First-principles data

When rock-salt SnSe (Fm-3m) is calculated with rVV10, the volume is 28.5 Å³/atom. In the lab, SnSe (Fm-3m) shows a volume of 27.27 Å³/atom (diffraction).
When kesterite-type Cu2GeSe4Zn (-1.5% equibiaxial strain in (100)) is calculated with LDA, the volume is 20.4 Å³/atom. In experiments on unstrained Cu2GeSe4Zn (I-42m), the volume is 21.73 Å³/atom (diffraction).
We ran PBEsol on cubic O2Ti (#225) and found that its volume is 9.1 Å³/atom. When O2Ti (P42/mnm) is measured, the volume is 10.38 Å³/atom (diffraction).
When trigonal Ge11Pb5 (#156) (+3% equibiaxial strain in (0001)) is calculated with r²SCAN, the volume is 29.6 Å³/atom.
When hexagonal C6Ta5 (#193) is calculated with PET-OMat-S (machine-learned potential), the volume is 12.0 Å³/atom.
When tetragonal CoCr3NiPd (#99) is calculated with PBE (remark: doubtful), the volume is 12.6 Å³/atom.
When monoclinic CsH2O4P (#11) (uniaxial strain ε = -4.5% along [001]) is calculated with r²SCAN, the volume is 14.3 Å³/atom. As measured, unstrained CsH2O4P (P21/m) has a volume of 14.67 Å³/atom (diffraction).
When trigonal Ga4In4SSe7 (#156) (+0.75% equibiaxial strain in (0001)) is calculated with SevenNet-l3i5+D3(BJ) (machine-learned potential), the volume is 27.1 Å³/atom.
When tetragonal BiKNb2O6 (#123) (under an applied pressure of 5 GPa) is calculated with PBE, the volume is 12.9 Å³/atom.
When orthorhombic Li2Nb2O7Sr (#63) (+1.5% equibiaxial strain in (001)) is calculated with PET-OMat-S (machine-learned potential), the volume is 12.5 Å³/atom. In experiments on unstrained Li2Nb2O7Sr (Cmcm), the volume is 11.74 Å³/atom (diffraction).
When cubic perovskite CdCl3Cs is calculated with PBEsol, the volume is 28.1 Å³/atom. As measured, it has a volume of 28.12 Å³/atom (diffraction).
We ran PET-MAD-S 1.6 (machine-learned potential) on tetragonal Bi2GeS2Te2 (#119) and found that its volume is 28.2 Å³/atom.